First-principles data

[HSE06] HfTe4 (#11): volume = 37.1 Å3/atom
[learned potential, on a structure that it relaxed and DFT didn't] LaVGe3(10-10) (#194): CO adsorption energy from a machine learning potential (structure relaxed with that potential, not DFT) = -0.45 eV
[r2SCAN+rVV10] TlAgO2 (#166): ΔE_f = -0.58 eV/atom
[HSE06] α-bismuth pyrostannate (#9): calculated energy gap = 3.75 eV; vs measured: Bi2Sn2O7 (phase not stated): optical gap = 2.79 eV (powder, direct-transition Tauc plot, UV-vis diffuse reflectance)
[r2SCAN+rVV10] Pb2TeO5 (#15): ΔE_f = -1.32 eV/atom
[r2SCAN+U] Ba2Fe6O11 (#58): volume = 14.1 Å3/atom; vs measured: volume = 13.97 Å³/atom (diffraction)
[r²SCAN] niobium metal(110): work function φ = 4.58 eV; vs measured: work function = 4.63 eV ((110) face)
[r²SCAN] Fe2ReAl(101) (#123): surface energy = 2.87 J/m^2
[r²SCAN] Ho2Tl3 (#83), neutral thallium vacancy, Tl-rich: formation energy E_f = 0.64 eV
[r²SCAN] Sm8RhPd7Sb16 (#119): crystallographic density D_x = 8.58 g/cm³, energy relative to competing phases = 65 meV atom⁻¹, total DOS at the Fermi energy = 0.63 per eV per atom
[r²SCAN] PdCd4(211) (#229): surface energy = 0.80 J/m^2
[r2SCAN+rVV10] Bi7Se10 (#146), no spin: volume = 29.6 Å3/atom
[QSGW with the vertex] Zn3BeS4 (R3m): quasiparticle band gap from QSGW including vertex corrections = 4.51 eV, lowest direct QP bandgap (QSGW incl. vertex correction) = 4.51 eV
[HSE06] MgFeGaO4 (Imma): ΔE_f = -2.13 eV/atom
[r²SCAN] UPt2Ga (P63/mmc): bulk modulus K = 154 GPa
[r2SCANh] Sc3MoN4 (#13): volume = 10.9 Å3/atom
[r²SCAN] B2 nickel monoaluminide(110), no spin: surface energy = 1.78 J/m^2
[HSE06] spinel ZnGa2O4 (Fd-3m), no spin: calculated minimum vertical gap between the valence and conduction bands = 4.60 eV, crystallographic density D_x = 6.17 g/cm³; vs measured: ZnGa2O4 (Fd-3m): density = 6.15 g/cm³
[r2SCAN+rVV10] NaScSe2 (#166): calculated energy gap = 1.59 eV
[r2SCAN+rVV10] Mn2GeC (#194): volume = 11.1 Å3/atom
[r²SCAN] Nb3Ga2(101) (#127): work function φ = 3.89 eV
[rev-vdW-DF2] InAsTe3 (#11): crystallographic density D_x = 6.34 g/cm³, energy relative to competing phases = 14 meV atom⁻¹, total DOS at the Fermi energy = 0.12 per eV per atom
[r2SCAN+rVV10] CuSiAsTe (R3m): crystallographic density D_x = 5.28 g/cm³, energy relative to competing phases = 96 meV atom⁻¹, E_coh = 3.64 eV/atom, total DOS at the Fermi energy = 0.24 per eV per atom
[r²SCAN] PtSi7O16 (C2): crystallographic density D_x = 2.98 g/cm³, energy relative to competing phases = 151 meV atom⁻¹, E_coh = 6.06 eV/atom
[HSE06] Li2ZnGeO4 (Pc): calculated minimum vertical gap between the valence and conduction bands = 5.08 eV, calculated band-gap energy (incl. SOC) = 5.08 eV
[HSE06] La4Ti5Si4O22 (#12): calculated minimum vertical gap between the valence and conduction bands = 0.60 eV
[r2SCAN, against HSE06's band edges] dysprosium(III) oxide (#164), interstitial iron (remark: 4f levels left out): donor ionisation energy (E_C − E_D) = 1.22 eV, deepest defect transition level, from the nearer of the VBM and CBM = 2.52 eV
[r²SCAN] NbFe3Al2 (#12): crystallographic density D_x = 6.59 g/cm³, energy relative to competing phases = 81 meV atom⁻¹, E_coh = 4.79 eV/atom, total DOS at the Fermi energy = 0.62 per eV per atom
[r²SCAN] Ca2Zn15Al2 (R-3m): net magnetic moment μ = 0.00 μB per atom
[r2SCAN+rVV10] Zr3Cu4Ge2 (#189): crystallographic density D_x = 7.93 g/cm³, energy relative to competing phases = -17 meV atom⁻¹, E_coh = 5.28 eV/atom, total DOS at the Fermi energy = 0.35 per eV per atom
[r2SCAN, against HSE06's band edges] Zr2TiO6 (#136), rhodium-for-titanium substitution: donor ionisation energy (E_C − E_D) = 3.04 eV, acceptor ionisation energy (E_A − E_V) = 1.76 eV, deepest defect transition level, from the nearer of the VBM and CBM = 1.76 eV
[r²SCAN] AgAsO3 (P-1), (10-2) surface: surface energy = 0.43 J/m^2